DFT results

When La₂FeAlO₆ [P4/mmm] is calculated with HSE06, the maximum atom-resolved spin moment is 4.127 Bohr magnetons. Experimentally, CO2 (Pa-3) has a volume of 14.82 Å³/atom (150 K, diffraction). When CO₂ (carbon dioxide) [P4₂/mnm] is calculated with LDA, the average volume per atom is 11.4 Å^3/atom. We ran PET-OMAD-S (machine-learned potential) on Pt2Al [Pmma] (-1.5% biaxial strain in the (001) plane) and found that its average volume per atom is 14.2 Å^3/atom. We ran vdW-DF2 on Ba2LaCoO6 [Fm-3m] (+2% biaxial strain in the (001) plane) and found that its magnetization M is 0.20 μB per atom. We ran r2SCAN on GeS₂ (germanium disulfide) [P2₁/c] (in the unit cell of SiS₂) and found that its mean NN distance is 2.216 Å and its mean Ge-site bond distance (CN = 4) is 2.219 Å. When GeInSbTe₄ [Cm] is calculated with LDA, the calculated band gap is 0.00 eV. When Li2NiBr5 [Cm] is calculated with HSE06, the calculated band gap is 1.00 eV. When infinite-layer CaFeO₂ [P4/mmm] is calculated with HSE06, the magnetization M is 0.99 μB per atom. When Li₅PTe [P4/mmm] is calculated with r2SCAN, the hole conductivity effective mass (directional harmonic mean) is 0.513 mₑ. When LiMgPdSn [P4₂22] is calculated with rev-vdW-DF2, the N(E) within ~0.4 eV of E_F is 0.283 states/eV per atom. When Cu₇Au₂ [P-31m] is calculated with LDA, the average volume per atom is 12.4 Å^3/atom. We ran r2SCAN on Pd₇Al [I4/mmm] (+1.6% equibiaxial strain in (001), other strain components zero) (remark: doubtful) and found that its strain energy is 8.785 meV per atom. We ran PBEsol on Cd₄SnSe₅ [R-3m] and found that its average volume per atom is 23.1 Å^3/atom. We ran r2SCAN on Sc2RuNi [Fm-3m] and found that its N(E) within ~0.2 eV of E_F is 0.409 states/eV per atom and its average band velocity magnitude at E_F is 4.513 10⁵ m/s. We ran SevenNet-l3i5 (machine-learned potential) on CaCu₃Si₂ [P6/mmm] and found that its frequency of the lowest Γ-point optical mode (negative values denote imaginary frequencies) is 101.0 cm^-1. When Ca₃Cu₂Hg₂P₄ [P-3m1] is calculated with r2SCAN, the B_0 is 67 GPa.